When SnIn4Te7 (space group P-3m1) is calculated with OFR2, the density of states within about 0.4 eV of the Fermi level is 0.332 states/eV per atom.
We ran SOGGA on β-brass (ZnCu) (space group Pm-3m) and found that its density of states within about 0.4 eV of the Fermi level is 0.238 states/eV per atom and its highest zone-centre vibration of the computed cell is 242.7 cm⁻¹.
When BLaPtRh2 (space group No. 123) is calculated with HSE, the density of states within about 0.4 eV of the Fermi level is 0.119 states/eV per atom.
When V2Ru2Pt3Au (space group Fmmm) is calculated with DFT-LDA, the density of states within about 0.4 eV of the Fermi level is 1.024 states/eV per atom, the spin polarisation near the Fermi level is 26.47 % and the largest spin moment on one atom is 0.574 μB.
When NiSe4W (space group No. 13) is calculated with HISS, the density of states within about 0.4 eV of the Fermi level is 0.425 states/eV per atom.
We ran GGA-PBEsol on Cd2NiO6Zn3 (space group No. 146) and found that its density of states within about 0.4 eV of the Fermi level is 0.169 states/eV per atom, its spin polarisation near the Fermi level is -85.77 % and its largest spin moment on one atom is 1.504 μB.
We ran r2SCAN+SOC on PbSnTi6 (space group No. 38) and found that its density of states within about 0.4 eV of the Fermi level is 1.072 states/eV per atom and its energy of mixing from Ti3Sn and Ti3Pb in the Cmcm structure is 1.156 meV/atom.
When Co4Cu2Ni3Pt3 (space group No. 139) is calculated with DFT-LDA, the density of states within about 0.4 eV of the Fermi level is 1.092 states/eV per atom, the spin polarisation near the Fermi level is -51.79 % and the largest spin moment on one atom is 1.705 μB.
We ran r²SCAN on Fe3Ge (space group No. 221) and found that its density of states within about 0.4 eV of the Fermi level is 0.461 states/eV per atom, its spin polarisation near the Fermi level is -2.96 % and its largest spin moment on one atom is 2.728 μB. When it is measured, the ordered moment is 2.2 μB (for Fe, magnetization and Mossbauer spectroscopy).
When Sn2Te3 (space group C2/m) is calculated with HSEsol, the density of states within about 0.4 eV of the Fermi level is 0.419 states/eV per atom.
We ran LDA+SOC on Al3Hf2MnTi (space group No. 183) and found that its density of states within about 0.4 eV of the Fermi level is 0.840 states/eV per atom, its largest spin moment on one atom is 1.771 μB and its largest orbital moment on one atom, in size is 0.033 μB.
When Sr2PdPtAg2Ge4 (space group C222) is calculated with HSE, the density of states within about 0.4 eV of the Fermi level is 0.361 states/eV per atom, the shear modulus (Hill average) is 34.30 GPa, the Young's modulus (Hill average) is 89.94 GPa, the highest zone-centre vibration of the computed cell is 206.3 cm⁻¹, the energy of mixing from SrPdAgGe2 and SrPtAgGe2 in the I-4m2 structure is -2.888 meV/atom and the Poisson's ratio (Hill average) is 0.311.
When Co3Pt3Ni2 (space group Fmmm) is calculated with GGA-PBEsol, the density of states within about 0.4 eV of the Fermi level is 1.227 states/eV per atom, the spin polarisation near the Fermi level is -57.24 %, the shear modulus (Hill average) is 118.3 GPa, the Young's modulus (Hill average) is 306.0 GPa, the highest zone-centre vibration of the computed cell is 269.8 cm⁻¹ and the largest spin moment on one atom is 1.938 μB.
We ran optB88-vdW on Ag3O4Sb (space group No. 218) (+2% strain along [110], no Poisson relaxation) and found that its density of states within about 0.4 eV of the Fermi level is 0.398 states/eV per atom.
When S2Se5Sn4Te (space group No. 156) is calculated with HSE, the density of states within about 0.4 eV of the Fermi level is 0.119 states/eV per atom.
When Pt2S2SnTe4 (space group No. 12) is calculated with HSE06+D3(BJ), the density of states within about 0.4 eV of the Fermi level is 0.190 states/eV per atom.
When Cu5In (space group No. 10) is calculated with HSE, the density of states within about 0.4 eV of the Fermi level is 0.260 states/eV per atom.
When AgLaPt2Zn2 (space group No. 66) is calculated with r2SCAN+SOC, the density of states within about 0.4 eV of the Fermi level is 0.421 states/eV per atom.
When BaCa5Sr3Mg3 (space group Cmm2) is calculated with GGA-PBEsol, the density of states within about 0.4 eV of the Fermi level is 1.133 states/eV per atom, the shear modulus (Hill average) is 9.71 GPa, the Young's modulus (Hill average) is 24.54 GPa, the highest zone-centre vibration of the computed cell is 188.0 cm⁻¹, the energy of mixing from Ba2SrMg and Ca2SrMg in the P4/mmm structure is 3.973 meV/atom and the Poisson's ratio (Hill average) is 0.263.
When Ba4InGa5Si2 (space group Imm2) is calculated with HSE, the density of states within about 0.4 eV of the Fermi level is 0.391 states/eV per atom.
We ran BEEF-vdW on TaNb2Au6 (space group R-3m) and found that its density of states within about 0.4 eV of the Fermi level is 0.404 states/eV per atom, its highest zone-centre vibration of the computed cell is 170.8 cm⁻¹ and its energy of mixing from NbAu2 and TaAu2 in the P6/mmm structure is -1.032 meV/atom.
When B8CaHfNb2 (space group No. 71) is calculated with HSEsol, the density of states within about 0.4 eV of the Fermi level is 0.132 states/eV per atom.
We ran r²SCAN on NbSe8Sn3 (space group No. 10) and found that its density of states within about 0.4 eV of the Fermi level is 0.211 states/eV per atom.
We ran GGA-PBEsol on CoMn4Nb6Pd (space group No. 139) and found that its density of states within about 0.4 eV of the Fermi level is 0.808 states/eV per atom, its spin polarisation near the Fermi level is -0.53 %, its shear modulus (Hill average) is 69.55 GPa, its Young's modulus (Hill average) is 188.9 GPa, its elastic constant C11 is 291.1 GPa and its elastic constant C12 is 190.6 GPa.
When Pt3S3Se5Ti (space group No. 6) is calculated with rev-vdW-DF2, the density of states within about 0.4 eV of the Fermi level is 0.270 states/eV per atom.
When GdLaON (space group P2/m) is calculated with GGA-PBEsol, the density of states within about 0.4 eV of the Fermi level is 0.316 states/eV per atom, the spin polarisation near the Fermi level is -18.62 %, the shear modulus (Hill average) is 86.39 GPa, the Young's modulus (Hill average) is 216.8 GPa, the highest zone-centre vibration of the computed cell is 450.2 cm⁻¹ and the largest spin moment on one atom is 6.865 μB.
When TaCo2Al2 (space group Fmmm) is calculated with DFT-LDA, the density of states within about 0.4 eV of the Fermi level is 0.851 states/eV per atom, the spin polarisation near the Fermi level is -41.04 % and the largest spin moment on one atom is 1.305 μB.
We ran PBEsol+SOC on MnTl12 (space group No. 204) and found that its density of states within about 0.4 eV of the Fermi level is 0.541 states/eV per atom, its largest spin moment on one atom is 3.979 μB and its largest orbital moment on one atom, in size is 0.021 μB.
We ran GGA-PBEsol on Zn3PtSn8 (space group Pm-3m) (remark: doubtful) and found that its density of states within about 0.4 eV of the Fermi level is 0.495 states/eV per atom.
We ran r²SCAN on Hf3NbRu2Zn2 (space group No. 107) and found that its density of states within about 0.4 eV of the Fermi level is 0.638 states/eV per atom, its highest zone-centre vibration of the computed cell is 219.3 cm⁻¹ and its energy of mixing from Hf2RuZn and Nb2RuZn in the P4/mmm structure is 23.47 meV/atom.
When AuZn (space group No. 51) is calculated with PBEsol+D3(BJ) (remark: doubtful), the density of states within about 0.4 eV of the Fermi level is 0.229 states/eV per atom.
When Ta2NbAu6 (space group R-3m) is calculated with BEEF-vdW, the density of states within about 0.4 eV of the Fermi level is 0.398 states/eV per atom, the highest zone-centre vibration of the computed cell is 170.8 cm⁻¹ and the energy of mixing from NbAu2 and TaAu2 in the P6/mmm structure is -1.240 meV/atom.